First-principles data

When orthorhombic cesium tungsten selenide (Cs2WSe4) (Pnma) (temperature: 300) is calculated with r2SCAN+rVV10, the lattice thermal conductivity along c at 300 K by the Boltzmann equation in r2SCAN is 0.28 W/(m K).

When orthorhombic cesium thallium indium antimonide (Cs4TlInSb4) (Pnma) (temperature: 300) is calculated with r2SCAN+rVV10, the lattice thermal conductivity along c at 300 K by the Boltzmann equation in r2SCAN is 0.23 W/(m K).

When Ag2MgSnSe4 (Pc) (temperature: 300) is calculated with r2SCAN meta-GGA, the lattice thermal conductivity along c at 300 K by the Boltzmann equation in r2SCAN is 0.54 W/(m K).

We ran r2SCAN meta-GGA on monoclinic B2HfO5 (P2_1/c) (temperature: 300) and found that its lattice thermal conductivity along c at 300 K by the Boltzmann equation in r2SCAN is 13.71 W/(m K) and its ratio of the lattice thermal conductivity to the linear expansion at 300 K in r2SCAN is 3.01 MW/m.

We ran r2SCAN+rVV10 on orthorhombic InPSe2Zn2 (Imm2) (temperature: 300) and found that its lattice thermal conductivity along c at 300 K by the Boltzmann equation in r2SCAN is 8.33 W/(m K).

We ran r2SCAN+rVV10 on MgSb2 (I4122) (temperature: 300) and found that its lattice thermal conductivity along c at 300 K by the Boltzmann equation in r2SCAN is 4.24 W/(m K).

We ran r2SCAN meta-GGA on RbZn2InO4 (R-3m) (temperature: 300) and found that its lattice thermal conductivity along c at 300 K by the Boltzmann equation in r2SCAN is 8.35 W/(m K).

When rhombohedral Al3As4InSeZn (R3m) (temperature: 300) is calculated with r2SCAN meta-GGA, the lattice thermal conductivity along c at 300 K by the Boltzmann equation in r2SCAN is 8.29 W/(m K).

We ran r2SCAN+rVV10 on monoclinic cesium aluminum antimonide (Cs3AlSb2) (P2_1/c) (temperature: 300) and found that its lattice thermal conductivity along c at 300 K by the Boltzmann equation in r2SCAN is 0.26 W/(m K).

We ran r2SCAN+rVV10 on tetragonal AIS (temperature: 300) and found that its lattice thermal conductivity along c at 300 K by the Boltzmann equation in r2SCAN is 0.71 W/(m K).

We ran r2SCAN meta-GGA on RhTaO4 (I41md) (temperature: 300) and found that its lattice thermal conductivity along c at 300 K by the Boltzmann equation in r2SCAN is 14.92 W/(m K).

When 2H-molybdenum(IV) sulfide (temperature: 300) is calculated with r2SCAN+rVV10, the lattice thermal conductivity along c at 300 K by the Boltzmann equation in r2SCAN is 4.39 W/(m K). In experiments on MoS2 (P63/mmc), the thermal conductivity is 4.75 W/(m K) (along c, 295 K, time-domain thermoreflectance).

We ran r2SCAN meta-GGA on CuAu-ordered GaAlN2 (P-4m2) (temperature: 300) and found that its lattice thermal conductivity along c at 300 K by the Boltzmann equation in r2SCAN is 118.51 W/(m K).

When rhombohedral magnesium niobium tungsten oxide (Mg4Nb2WO12) (R-3) (temperature: 300) is calculated with r2SCAN meta-GGA, the lattice thermal conductivity along c at 300 K by the Boltzmann equation in r2SCAN is 5.71 W/(m K).

We ran r2SCAN meta-GGA on ZnSb2 (P21/c) (temperature: 300) and found that its lattice thermal conductivity along c at 300 K by the Boltzmann equation in r2SCAN is 8.73 W/(m K).

We ran r2SCAN meta-GGA on rhombohedral gold indium oxide (AuInO2) (R-3m) (temperature: 300) and found that its lattice thermal conductivity along c at 300 K by the Boltzmann equation in r2SCAN is 35.33 W/(m K).

We ran r2SCAN meta-GGA on monoclinic cesium tin phosphide (Cs5SnP3) (P2_1/c) (temperature: 300) and found that its lattice thermal conductivity along c at 300 K by the Boltzmann equation in r2SCAN is 0.22 W/(m K).

When B3 beryllium selenide (temperature: 300) is calculated with r2SCAN+rVV10, the lattice thermal conductivity along c at 300 K by the Boltzmann equation in r2SCAN is 105.32 W/(m K).

When ZrSn3O8 (Immm) (temperature: 300) is calculated with r2SCAN meta-GGA, the lattice thermal conductivity along c at 300 K by the Boltzmann equation in r2SCAN is 33.67 W/(m K).

We ran r2SCAN meta-GGA on tetragonal lead(II) tellurite (temperature: 300) and found that its lattice thermal conductivity along c at 300 K by the Boltzmann equation in r2SCAN is 0.75 W/(m K).

We ran r2SCAN meta-GGA on tetragonal Al2N4SiZn (I-4) (temperature: 300, grain: 20) and found that its lattice thermal conductivity along c at 300 K by the Boltzmann equation in r2SCAN is 72.85 W/(m K).

When orthorhombic silver palladium oxide (Ag2PdO2) (Immm) (temperature: 300) is calculated with r2SCAN+rVV10, the lattice thermal conductivity along c at 300 K by the Boltzmann equation in r2SCAN is 0.88 W/(m K).

When monoclinic cesium zinc indium telluride (CsZnInTe3) (C2/c) (temperature: 300) is calculated with r2SCAN+rVV10, the lattice thermal conductivity along c at 300 K by the Boltzmann equation in r2SCAN is 0.26 W/(m K).

When tetragonal lithium metaborate (temperature: 300) is calculated with r2SCAN meta-GGA, the lattice thermal conductivity along c at 300 K by the Boltzmann equation in r2SCAN is 37.74 W/(m K).

We ran r2SCAN meta-GGA on trigonal Ba3K2O15Ta2W2 (P-3m1) (temperature: 300) and found that its lattice thermal conductivity along c at 300 K by the Boltzmann equation in r2SCAN is 2.18 W/(m K).

We ran r2SCAN meta-GGA on orthorhombic rubidium aluminum oxide (Rb5AlO4) (Pnma) (temperature: 300) and found that its lattice thermal conductivity along c at 300 K by the Boltzmann equation in r2SCAN is 0.65 W/(m K).

When tetragonal Be2GeN4Si (I-42m) (temperature: 300) is calculated with r2SCAN meta-GGA, the lattice thermal conductivity along c at 300 K by the Boltzmann equation in r2SCAN is 82.03 W/(m K).

We ran r2SCAN meta-GGA on orthorhombic LaO4RbSi (P2_12_12_1) (temperature: 300) and found that its lattice thermal conductivity along c at 300 K by the Boltzmann equation in r2SCAN is 1.85 W/(m K).

We ran r2SCAN meta-GGA on rutile zinc difluoride (P4_2/mnm) (temperature: 300) and found that its lattice thermal conductivity along c at 300 K by the Boltzmann equation in r2SCAN is 9.28 W/(m K).

When tetragonal AuGeTe3Tl (I422) is calculated with r2SCAN meta-GGA, the lattice thermal conductivity along c at 300 K by the Boltzmann equation in r2SCAN is 0.30 W/(m K), the free path beyond which half of the heat is carried at 300 K by the Boltzmann equation in r2SCAN is 13.4 nm, the mean lattice thermal conductivity with one isotope of each element at 300 K by the Boltzmann equation in r2SCAN is 0.28 W/(m K), the share of the heat-carrying phonons' scattering that is by four-phonon collisions at 300 K by the Boltzmann equation in r2SCAN is 15.0 % and the lattice thermal conductivity in its best direction at 300 K by the Boltzmann equation in r2SCAN is 0.30 W/(m K).

When trigonal yttrium indium nitride (YIn7N8) (P3m1) (temperature: 300, grain: 20) is calculated with r2SCAN+rVV10, the lattice thermal conductivity along c at 300 K by the Boltzmann equation in r2SCAN is 54.91 W/(m K).

We ran r2SCAN+rVV10 on tetragonal ordered In0.5Al0.5P (P-4m2) (temperature: 300) and found that its lattice thermal conductivity along c at 300 K by the Boltzmann equation in r2SCAN is 28.95 W/(m K).